Cu2HgSnTe3S (Cm) was studied in r2SCAN, where its volume equals 27.9 Å³/atom.

NaMgAl3 (I-4m2) was studied in r2SCAN, where its volume equals 22.2 Å³/atom.

Sr2ScGaO5 (Ima2) was studied in r2SCAN, where its volume equals 14.2 Å³/atom.

Within r2SCAN, TbMnSi (#129) is found to have a volume of 19.4 Å³/atom. Measurements on it find a volume of 19.09 Å³/atom (diffraction).

Within HSEsol, chalcopyrite silver indium sulfide (#122) is found to have a volume of 23.9 Å³/atom. As measured, it has a volume of 24.16 Å³/atom (diffraction).

Zr$_5$Pb$_3$Te (#193) was studied in r2SCAN, where its volume equals 23.3 Å³/atom.

Within r2SCAN, Ba2CrNbO6 (R-3m) is found to have a volume of 13.8 Å³/atom.

Within r2SCAN+rVV10, Ti$_2$NbO$_6$ (#136) is found to have a volume of 10.9 Å³/atom.

Mg3ZnO4 (Pm-3m) was studied in r2SCAN+rVV10, where its volume equals 9.3 Å³/atom.

Within r2SCAN, ordered Hf$_{0.5}$Zr$_{1.5}$S$_3$ (#12) is found to have a volume of 20.3 Å³/atom.

ScV$_2$O$_6$ (#4) was studied in r2SCAN+U, where its volume equals 10.6 Å³/atom.

Within r2SCAN+rVV10, Sc$_4$O (#64) is found to have a volume of 19.2 Å³/atom.

Within r2SCAN, ScWC$_2$ (#166) is found to have a volume of 11.1 Å³/atom.

MgP$_2$ (#33) was studied in r2SCAN, where its volume equals 23.0 Å³/atom.

Within HSE06, BaAg$_2$GeTe$_4$ (#23) is found to have a volume of 33.3 Å³/atom.

potassium triniobate (#59) was studied in HSE06, where its volume equals 15.6 Å³/atom. In the lab, KNb3O8 (Cmcm) shows a volume of 14.91 Å³/atom (diffraction).

Within r2SCAN, ZnTi$_5$N$_6$ (#12) is found to have a volume of 9.5 Å³/atom.

CoSb3 (Im-3) was studied in r2SCAN+rVV10, where its volume equals 22.9 Å³/atom. Experimentally, CoSb3 (Im-3) has a volume of 23.05 Å³/atom (diffraction).

Mn$_5$O$_8$ (#12) was studied in r2SCAN, where its volume equals 10.3 Å³/atom. Experiment gives it a volume of 10.42 Å³/atom (diffraction).

Within r2SCAN, Mg$_3$IrO$_6$ (#148) is found to have a volume of 10.8 Å³/atom.

Within r2SCAN, NdHf$_2$N$_3$ (#164) is found to have a volume of 13.1 Å³/atom.

barium tetragermanate (#150) was studied in HSE06, where its volume equals 13.3 Å³/atom. As measured, BaGe4O9 (P3) has a volume of 13.17 Å³/atom (diffraction).

CuSn$_2$As$_3$ (#9) was studied in r2SCAN, where its volume equals 25.6 Å³/atom.

Within r2SCAN+rVV10, Cu$_2$AlBS$_4$ (#82) is found to have a volume of 16.0 Å³/atom.